Computed values

monoclinic SSb2SeTe (space group No. 11), +2% biaxial strain in the (010) plane by evGW@r2SCAN -> calculated band gap Eg 0.59 eV
rhombohedral AlInO3 (space group No. 161) by r2SCAN -> calculated band gap Eg 3.10 eV
rhombohedral ordered NaGaS1.5Se0.5 (space group No. 160), on the lattice of In2Ga2S3Se by HISS -> calculated band gap Eg 0.00 eV
orthorhombic BeHg3Se2Te2 (space group No. 35) by GAM -> calculated band gap Eg 0.00 eV
orthorhombic Al2B2GaN5 (space group No. 44), at 4 GPa by HSE06 -> calculated band gap Eg 4.02 eV
CaZnSi2N4 (space group I-4) by r2SCAN+D4 -> calculated band gap Eg 3.27 eV
tetragonal ordered In0.5Ga0.25Al0.25As (space group No. 121), on the lattice of In2GaAlSb4 by HSE06 -> calculated band gap Eg 0.00 eV
CdGaAlSSe3 (space group P1) by AM05 -> calculated band gap Eg 1.95 eV
rhombohedral BN, -1% uniaxial strain along [11-20] by HSE06 -> calculated band gap Eg 5.35 eV; vs lab value: unstrained BN (3-layer polytype, R3m): optical gap = 5.95 eV (8 K, micro-photoluminescence)
rhombohedral ordered Mg0.75Hg0.25S0.5Se0.5 (space group No. 160) by HSE06 -> calculated band gap Eg 2.12 eV
tetragonal AlNb3W2 (space group No. 123), on the lattice of V3W2Al by HSE06 -> calculated band gap Eg 0.00 eV
Co3Ga2Ge (space group Cmmm) by HSE06 -> calculated band gap Eg 0.00 eV
rhombohedral B2NP (space group No. 160), +1.5% biaxial strain in the (10-10) plane by GW (G0W0 from HSE06) -> calculated band gap Eg 1.21 eV
Mg6ZnO7 (space group I4/mmm) by TASK -> calculated band gap Eg 4.64 eV
rhombohedral Al2NP (space group No. 160) by HSE06+D3(BJ) -> calculated band gap Eg 0.33 eV
tetragonal CuHf4Pt (space group No. 123) by LAK -> calculated band gap Eg 0.00 eV
tetragonal Ag2Ba2CoO2Se2 (space group No. 139) by mBEEF -> calculated band gap Eg 0.00 eV; vs lab value: band gap = 1.49 eV (optical)
AlN (space group F-43m), +2% biaxial strain in the (001) plane by HSE03 -> calculated band gap Eg 4.08 eV; vs lab value: unstrained AlN (zinc blende, F-43m): band gap = 5.34 eV (indirect)
orthorhombic Be4CdS2Se3 (space group No. 44), +3% uniaxial strain along [010] by SCAN+rVV10 -> calculated band gap Eg 2.48 eV
cubic GaHf2Li (space group No. 225) by HSE06 -> calculated band gap Eg 0.00 eV
orthorhombic BCTi2 (space group No. 38) by LDA -> calculated band gap Eg 0.00 eV
monoclinic Ag2O2Pb (space group No. 15), +2.4% biaxial strain in the (010) plane, other dimensions held by r2SCAN+rVV10 -> calculated band gap Eg 1.62 eV
tetragonal AgCsI2 (space group No. 129), on the lattice of CsAgBr2 by DSH+SOC -> calculated band gap Eg 3.08 eV
monoclinic AlAuS2 (space group No. 15), -1.5% biaxial strain in the (001) plane by evGW0@PBEsol -> calculated band gap Eg 1.29 eV
monoclinic Se2Y (space group No. 12) by r2SCAN -> calculated band gap Eg 1.80 eV
triclinic ordered Zn0.75Cd0.25SbP (space group No. 1) by HSE06 -> calculated band gap Eg 0.38 eV
rhombohedral AlBN2 (space group No. 160) by evGW0@r2SCAN -> calculated band gap Eg 4.39 eV
orthorhombic Ba2F6Sn (space group No. 71) by PBE0 -> calculated band gap Eg 5.87 eV
ZrAu4 (space group I4/m) by r2SCAN -> calculated band gap Eg 0.00 eV
SrSbAsO6 (space group P312) by LAK -> calculated band gap Eg 3.91 eV
wurtzite CdSe (space group No. 186), +1.6% biaxial strain in the (11-20) plane, other dimensions held by B3PW91 -> calculated band gap Eg 1.53 eV; vs lab value: unstrained CdSe (P63mc): band gap = 1.8 eV (0 K)
hexagonal O2Pd (space group No. 186), +1.5% biaxial strain in the (0001) plane, other dimensions held by r2SCAN+D3(BJ) -> calculated band gap Eg 1.16 eV